Q: What does DFT (PBEsol) give for V2NSb [P63/mmc]?
A: The formation energy per atom is -0.7 eV per atom.

Q: What does r2SCAN+SOC give for rhombohedral BaAuZn2 [R-3m, #166]?
A: The V/N is 25 Å3/atom.

Task: estimate the DFT (PBEsol) result for orthorhombic PdPt5Ag2 [Immm, #71].
Answer: electronic DOS in a window of about ±0.2 eV centered on the Fermi energy 0.956 states/eV per atom

Q: What does SOGGA give for tetragonal MnRh2Al3 [P4/mmm, #123]?
A: The V/N is 13 Å3/atom.

Q: What does DFT (LDA) give for 1T-tantalum disulfide [P-3m1, #164] (remark: without LO-TO splitting)?
A: The top zone-centre optical mode is 385 cm-1.
Experimentally, TaS2 (2H, P63/mmc) has a highest zone-centre phonon of 400 cm⁻¹ (Raman spectroscopy).

Task: estimate the DFT (r2SCAN) result for rhombohedral ordered Mg0.4Hg0.2Zn0.4Te [R3m, #160].
Answer: formation energy per atom -0.7 eV per atom

Q: What does DFT (PBEsol) give for monoclinic LuVS4 [C2/c, #15]?
A: The electronic DOS in a window of about ±0.4 eV centered on the Fermi energy is 0.359 states/eV per atom, the G_VRH is 33.73 GPa, the VRH Young's modulus is 89.30 GPa, the polycrystalline Poisson's ratio ν (Hill average) is 0.324, the vL (polycrystal) is 4.972 km s⁻¹ and the S-wave velocity of the polycrystalline material is 2.538 km s⁻¹.

Task: estimate the EAM (force field) result for trigonal ZrNiCuAl [P-3m1, #164] (remark: without LO-TO splitting).
Answer: top zone-centre optical mode 307 cm-1

Task: estimate the hybrid DFT (HSE06) result for Cs2Ag2HfSe2S2 [C2].
Answer: formation energy per atom -1.2 eV per atom

Task: estimate the N12 result for tetragonal Ga3P2Sb [I-4m2, #119] (under 3 GPa pressure).
Answer: V/N 22 Å3/atom

Q: What does DFT (LDA) give for orthorhombic Rb3Br2Cl [Cmcm, #63]?
A: The average electron effective mass is 0.38 m₀.

Task: estimate the PET-OMAD-S (machine-learned potential) result for tetragonal Ru2CuAl [P4/mmm, #123].
Answer: G_VRH 87.22 GPa, VRH Young's modulus 230.7 GPa, second-order elastic constant C11 382.6 GPa, second-order elastic constant C12 78.64 GPa, second-order elastic constant C13 189.1 GPa and second-order elastic constant C33 267.9 GPa